AgCu2Sn (F-43m, no. 216) by GGA-PBEsol → formation energy from the elements 0.11 eV atom⁻¹
BaAl2SnO6 (R32, no. 155) by SevenNet-l3i5 (machine-learned potential) → formation energy from the elements -2.30 eV atom⁻¹
ZrSiO4 (P2/c) by r²SCAN+D3(BJ)-ATM → atomic volume 11.1 Å³/atom [lab value: ZrSiO4 (I41/amd): volume = 10.93 Å³/atom (diffraction)]
Li2GeMoSe6 (R-3, no. 148) by PET-MAD-S 1.6 (machine-learned potential) → atomic volume 20.2 Å³/atom
Mn6ZnSnC2 (P4/mmm, no. 123), +2.4% [100] uniaxial strain by GGA-PBEsol → atomic volume 11.3 Å³/atom
InGaS2 (R3m, no. 160) by GW (G0W0@PBE) → calculated band gap 1.87 eV
InGa3Se2S2 (P3m1, no. 156), +1.2% (10-10) biaxial strain by MACE-MPA-0+D3(BJ) (machine-learned potential) → energy relative to the unstrained structure 1.589 meV/atom, mean in-plane normal stress in the tension-positive convention 0.832 GPa
Na2ZnSe2 (P21/c, no. 14) by GGA-PBE → mass per unit volume 3.599 g/cm³, average nearest-neighbour interatomic distance 2.643 Å, cell parameter a 9.256 Å, length of lattice vector b 7.418 Å, length of lattice vector c 7.247 Å, β angle of the conventional unit cell 92.89 degrees